Computed values

| Formula | Symmetry | Case | lab value | Method | Remark | Result |
|---|---|---|---|---|---|---|
| monoclinic C16H6N4O4 | P2_1 | at a pressure of 4.5 GPa | - | rVV10 | doubtful: the cell isn't fully relaxed | calculated Eg^dir 1.275 eV |
| rhombohedral MoNiF6 | R-3 | under uniaxial strain of +2.4% in the [0001] direction | - | r²SCAN | - | calculated Eg^dir 0.640 eV |
| triclinic C50H56F4N4O2 | P-1 | - | - | HSE06+D3(BJ) | doubtful: the cell isn't fully relaxed | calculated Eg^dir 0.793 eV; hole effective mass mh* harmonically averaged over directions 2.870 m_e |
| monoclinic NbTaO5 | Cm | - | - | r2SCAN0 | - | calculated Eg^dir 5.629 eV |
| HfGeSn2Se8 | P-1 | - | - | HSE06+D3(BJ) | doubtful | calculated Eg^dir 0.394 eV |
| trigonal CoTeBr | P3m1 | - | - | r2SCAN+rVV10 | - | calculated Eg^dir 1.181 eV |
| β-TaNO | - | under +2.25% shear between [001] and [010] | unstrained TaNO (P21/c): smallest direct gap = 2.67 eV (powder, optical) | r2SCAN0 | - | calculated Eg^dir 4.375 eV |
| Li2TeS4 | I-42m | - | - | DD-RSH-CAM | - | calculated Eg^dir 3.540 eV |